DFT results

We ran MACE-MPA-0 (machine-learned potential) on strontium copper oxychloride (Sr2CuO2Cl2) (space group I4/mmm, #139) and found that its formation energy is -2.22 eV per atom.
We ran DFT (r2SCAN) on Au2InGa2 (space group P6_3/mmc, #194) and found that its lattice constant a is 4.218 Å, its lattice constant c is 13.08 Å, its density is 10.68 g/cm³, its mean distance to the nearest neighbour is 2.667 Å, its shortest distance from Au to its first shell of neighbours is 2.622 Å and its longest distance from Au to its first shell of neighbours is 2.942 Å. When it is measured, a = 4.205, c = 12.967 Å (powder X-ray diffraction).